DFT results

crystal	symmetry	system	experiment	method	remark	result
Sr2Os2O7	Imm2	-	-	r2SCAN meta-GGA	-	average volume per atom 13 Å3/atom
Ni6GaSn	P-6m2	-	-	r²SCAN+rVV10	the magnetic order is undecided	maximum magnetic moment on an individual atom 0.09 μ_B; μ0M 0.05 T; spin polarization ratio at the Fermi energy (absolute value) 54 %; ferromagnetic stabilization energy relative to the lowest competing magnetic order 0.4 meV per magnetic atom
zirconium oxydifluoride	P4/mmm	-	-	r²SCAN+rVV10	-	total magnetic moment per atom 0.0 μB per atom
LuPb3	Pmma	-	-	r2SCAN meta-GGA	-	average volume per atom 29 Å3/atom
Ti2Nb7Ga	P4/mmm	-	-	GGA-PBE	-	theoretical density 7.70 g/cm^3; formation energy ΔEcp relative to the most competing phases 15 meV atom⁻¹; cohesive energy Ec 6.33 eV/atom; DOS(EF) 1.33 per eV per atom
NaPrMn2O6	Imm2	-	-	a study of an altermagnet's splitting in HSE06 (with r²SCAN's k-mesh correction)	from a coarse k-mesh	mean altermagnetic spin-splitting energy calculated with the HSE06 hybrid functional 0.034 eV
RbCr5Te6Se2	C2/m	-	-	r2SCAN meta-GGA	-	m*e along the lightest axis 1.13 m0; largest principal value of the conduction-band effective mass tensor 13.07 m0; electron DOS mass 2.05 m0; vertical energy gap from the conduction band edge to the next band up 0.23 eV; minimum energy separation to the next conduction band for states near the CBM 0.09 eV; minimum eigenvalue of the hole effective-mass tensor 0.54 m0
La2ThGeSe3	Cc	-	-	r²SCAN+rVV10	-	average volume per atom 26 Å3/atom
SmGaSb2	C2221	-	volume = 25.77 Å³/atom (295 K, diffraction)	r2SCAN meta-GGA	-	average volume per atom 26 Å3/atom
strontium zirconium selenide	Pnma	-	-	HSE06 hybrid DFT	-	calculated E_gap 0.7 eV
BaCdF4	Cmc21	-	-	r²SCAN0	-	ΔEf -3.4 eV/atom
MnVF6	R-3	-	-	r²SCAN+U	-	calculated Eg^dir 1.26 eV
Ag2HgSnS4	Pc	-	-	r²SCAN+rVV10	-	average volume per atom 24 Å3/atom
GdLu3S6	P21/m	-	-	GGA-PBE	-	maximum magnetic moment on an individual atom 6.90 μ_B; μ0M 0.00 T; ferromagnetic stabilization energy relative to the lowest competing magnetic order -1 meV per magnetic atom
Na3Mo2Br9	Cm	-	-	r²SCAN+rVV10	-	total magnetic moment per atom 0.0 μB per atom
trilithium tantalate	P2/c	-	-	HSE06 hybrid DFT	-	ΔEf -2.6 eV/atom
Ni2BeSi2	P-3m1	pH: 7	-	a Pourbaix diagram (r²SCAN, with tabulated energies of ions and oxides)	-	Pourbaix decomposition energy at pH 7 and 1.23 V 5.32 eV/atom; dissolved plus gaseous atom fraction on an O- and H-free basis (pH = 7, E = 1.23 V) 70 %; V(O-containing solid products)/V(parent) at pH 7, E = 1.23 V 0.7
vanadium(IV) oxyfluoride	Cc	-	-	r²SCAN+U	-	maximum magnetic moment on an individual atom 0.74 μ_B; μ0M 0.00 T; ferromagnetic stabilization energy relative to the lowest competing magnetic order -5 meV per magnetic atom
CdFeO3	Pnma	-	-	r²SCAN+U	-	theoretical density 6.76 g/cm^3; formation energy ΔEcp relative to the most competing phases 76 meV atom⁻¹; DOS(EF) 0.13 per eV per atom
CaMg3GeN4	Cm	-	-	r2SCAN meta-GGA	-	total magnetic moment per atom 0.0 μB per atom
LaCuMgSeS2	Cmcm	-	-	r²SCAN+rVV10	-	theoretical density 5.07 g/cm^3; formation energy ΔEcp relative to the most competing phases 56 meV atom⁻¹; cohesive energy Ec 4.77 eV/atom
Cs6Tl2Pb3Sn4	P1	-	-	HSE06 hybrid DFT	-	calculated E_gap 0.9 eV
pyrite-type zinc diselenide	Pa-3	-	-	GGA-PBE	-	theoretical density 5.76 g/cm^3; formation energy ΔEcp relative to the most competing phases 147 meV atom⁻¹; cohesive energy Ec 2.45 eV/atom
SmMgScO4	Pnma	-	-	r2SCAN meta-GGA	-	theoretical density 5.76 g/cm^3; formation energy ΔEcp relative to the most competing phases 83 meV atom⁻¹